DFT results

[MACE-MPA-0 (machine-learned potential)] Ti3Co2Ga3 in P-62m: shear modulus (Hill average) = 67.07 GPa, Young's modulus (Hill average) = 174.2 GPa, elastic constant C11 = 251.4 GPa, elastic constant C12 = 116.3 GPa, elastic constant C13 = 103.4 GPa, elastic constant C33 = 176.2 GPa
[DFT-LDA] RbScS2O8 in P-3m1: shear modulus (Hill average) = 8.18 GPa, Young's modulus (Hill average) = 22.95 GPa, elastic constant C11 = 89.22 GPa, elastic constant C12 = 75.27 GPa, elastic constant C13 = 16.94 GPa
[DFT-LDA] Ga4S4TeSe in Imm2: shear modulus (Hill average) = 20.48 GPa, Young's modulus (Hill average) = 50.18 GPa, highest zone-centre vibration of the computed cell = 401.3 cm⁻¹, energy of mixing from Ga2S2Te and Ga2S2Se in the I41md structure = 1.360 meV/atom, Poisson's ratio (Hill average) = 0.225, longitudinal speed of sound in a polycrystal = 3.692 km/s
[PET-OMAD-S (machine-learned potential)] CuAlSe2 in P42/m: shear modulus (Hill average) = 4.40 GPa, Young's modulus (Hill average) = 11.85 GPa, elastic constant C11 = 18.02 GPa, elastic constant C12 = 10.67 GPa, elastic constant C13 = 3.89 GPa, elastic constant C33 = 48.30 GPa
[GGA-PBEsol] In6PAs2Sb3 in P3m1: shear modulus (Hill average) = 22.51 GPa, Young's modulus (Hill average) = 58.58 GPa, elastic constant C11 = 82.26 GPa, elastic constant C12 = 34.76 GPa, elastic constant C13 = 28.71 GPa, elastic constant C33 = 92.51 GPa
[GGA-PBEsol] Hg2BeSSe2 in P3m1: shear modulus (Hill average) = 15.30 GPa, Young's modulus (Hill average) = 42.10 GPa, elastic constant C11 = 64.27 GPa, elastic constant C12 = 44.53 GPa, elastic constant C13 = 45.74 GPa, elastic constant C33 = 137.2 GPa
[PET-OMat-S (machine-learned potential)] NaAgHgGeSSe3 in P1: shear modulus (Hill average) = 10.20 GPa, Young's modulus (Hill average) = 27.61 GPa, highest zone-centre vibration of the computed cell = 338.7 cm⁻¹, Poisson's ratio (Hill average) = 0.354, longitudinal speed of sound in a polycrystal = 2.985 km/s, transverse speed of sound in a polycrystal = 1.419 km/s
[PET-MAD-S 1.6 (machine-learned potential)] Ba2Cu2In in Immm: shear modulus (Hill average) = 13.79 GPa, Young's modulus (Hill average) = 36.45 GPa, Poisson's ratio (Hill average) = 0.322, longitudinal speed of sound in a polycrystal = 2.931 km/s, transverse speed of sound in a polycrystal = 1.502 km/s, elastic Debye temperature = 164.8 K
[PET-OMat-S (machine-learned potential)] RbBiSe2 in R-3m: shear modulus (Hill average) = 18.28 GPa, Young's modulus (Hill average) = 45.93 GPa, elastic constant C11 = 58.74 GPa, elastic constant C12 = 14.79 GPa, elastic constant C13 = 20.65 GPa, elastic constant C33 = 52.82 GPa
[PET-OMAD-S (machine-learned potential)] Zn4SSe2Te in Amm2: shear modulus (Hill average) = 26.59 GPa, Young's modulus (Hill average) = 69.56 GPa, Poisson's ratio (Hill average) = 0.308, longitudinal speed of sound in a polycrystal = 4.275 km/s, transverse speed of sound in a polycrystal = 2.252 km/s, elastic Debye temperature = 263.9 K
[PET-MAD-S 1.6 (machine-learned potential)] Cu2ZnSiS2Se2 in Fmm2: shear modulus (Hill average) = 31.63 GPa, Young's modulus (Hill average) = 83.05 GPa, Poisson's ratio (Hill average) = 0.313, longitudinal speed of sound in a polycrystal = 4.959 km/s, transverse speed of sound in a polycrystal = 2.589 km/s, elastic Debye temperature = 320.6 K
[GGA-PBEsol] CsCdP in P-6m2: shear modulus (Hill average) = 19.12 GPa, Young's modulus (Hill average) = 47.83 GPa, elastic constant C11 = 83.02 GPa, elastic constant C12 = 32.76 GPa, elastic constant C13 = 8.85 GPa
[SevenNet-l3i5 (machine-learned potential)] RbMgTlF4 in I4mm: shear modulus (Hill average) = 16.05 GPa, Young's modulus (Hill average) = 41.27 GPa, elastic constant C11 = 72.48 GPa, elastic constant C12 = 26.06 GPa, elastic constant C13 = 17.86 GPa, elastic constant C33 = 37.77 GPa
[EAM (force field)] Co8AgPd in C2/m: shear modulus (Hill average) = 50.99 GPa, Young's modulus (Hill average) = 138.9 GPa, highest zone-centre vibration of the computed cell = 283.7 cm⁻¹, energy of mixing from Co4Pd and Co4Ag in the Immm structure = 7.637 meV/atom, Poisson's ratio (Hill average) = 0.362, longitudinal speed of sound in a polycrystal = 5.045 km/s
[MACE-MPA-0 (machine-learned potential)] Sc2HfC2 in Immm: shear modulus (Hill average) = 77.39 GPa, Young's modulus (Hill average) = 195.4 GPa, Poisson's ratio (Hill average) = 0.263, longitudinal speed of sound in a polycrystal = 6.164 km/s, transverse speed of sound in a polycrystal = 3.498 km/s, elastic Debye temperature = 465.8 K
[PET-OMAD-S (machine-learned potential)] HfNbRuZn in I4/mmm: shear modulus (Hill average) = 47.83 GPa, Young's modulus (Hill average) = 130.5 GPa, highest zone-centre vibration of the computed cell = 226.9 cm⁻¹, energy of mixing from Hf2RuZn and Nb2RuZn in the P4/mmm structure = 40.64 meV/atom, Poisson's ratio (Hill average) = 0.365, longitudinal speed of sound in a polycrystal = 4.481 km/s
[SevenNet-0 (machine-learned potential)] Ca2ThTe3S in Amm2: shear modulus (Hill average) = 14.80 GPa, Young's modulus (Hill average) = 37.39 GPa, highest zone-centre vibration of the computed cell = 215.1 cm⁻¹, energy of mixing from Ca2ThTe4 and Ca2ThS4 in the Cmmm structure = 3.790 meV/atom, Poisson's ratio (Hill average) = 0.263, longitudinal speed of sound in a polycrystal = 3.068 km/s
[GGA-PBEsol] Ir2SnPb3 in Pn-3m: shear modulus (Hill average) = 29.39 GPa, Young's modulus (Hill average) = 80.76 GPa, highest zone-centre vibration of the computed cell = 138.8 cm⁻¹, energy of mixing from IrSn2 and IrPb2 in the Fm-3m structure = 20.89 meV/atom, Poisson's ratio (Hill average) = 0.374, longitudinal speed of sound in a polycrystal = 3.305 km/s
[PET-OMat-S (machine-learned potential)] La3LuCo4Si4 in I4mm: shear modulus (Hill average) = 49.04 GPa, Young's modulus (Hill average) = 114.0 GPa, highest zone-centre vibration of the computed cell = 380.2 cm⁻¹, Poisson's ratio (Hill average) = 0.162, longitudinal speed of sound in a polycrystal = 4.351 km/s, transverse speed of sound in a polycrystal = 2.763 km/s
[PET-OMat-S (machine-learned potential)] HfZr2VN4 in P2/m: shear modulus (Hill average) = 128.9 GPa, Young's modulus (Hill average) = 327.6 GPa, Poisson's ratio (Hill average) = 0.271, longitudinal speed of sound in a polycrystal = 6.907 km/s, transverse speed of sound in a polycrystal = 3.873 km/s, elastic Debye temperature = 571.8 K
[PET-OMAD-S (machine-learned potential)] baddeleyite-type HfO2: shear modulus (Hill average) = 100.3 GPa, Young's modulus (Hill average) = 257.0 GPa, Poisson's ratio (Hill average) = 0.281, longitudinal speed of sound in a polycrystal = 5.656 km/s, transverse speed of sound in a polycrystal = 3.123 km/s, elastic Debye temperature = 461.4 K [experiment: shear modulus = 109.2 GPa (powder, sonic resonance at room temperature), Young's modulus = 246 GPa (monoclinic, ceramic, 298 K), Debye temperature = 484 K (polycrystal, from elastic constants, from sonic-resonance elastic moduli); HfO2 (phase not stated): Poisson's ratio = 0.2]
[PET-OMAD-S (machine-learned potential)] NbW3 in Fm-3m: shear modulus (Hill average) = 98.28 GPa, Young's modulus (Hill average) = 261.6 GPa, elastic constant C11 = 392.5 GPa, elastic constant C12 = 190.0 GPa, elastic constant C44 = 96.36 GPa, Poisson's ratio (Hill average) = 0.331
[MACE-MPA-0 (machine-learned potential)] Mo4InB2P in P-6m2: shear modulus (Hill average) = 88.50 GPa, Young's modulus (Hill average) = 226.2 GPa, elastic constant C11 = 295.1 GPa, elastic constant C12 = 102.0 GPa, elastic constant C13 = 115.1 GPa, elastic constant C33 = 274.3 GPa
[SevenNet-0 (machine-learned potential)] TaMo4CN4 in P3m1: shear modulus (Hill average) = 113.0 GPa, Young's modulus (Hill average) = 304.6 GPa, elastic constant C11 = 455.8 GPa, elastic constant C12 = 256.4 GPa, elastic constant C13 = 227.7 GPa, elastic constant C33 = 718.1 GPa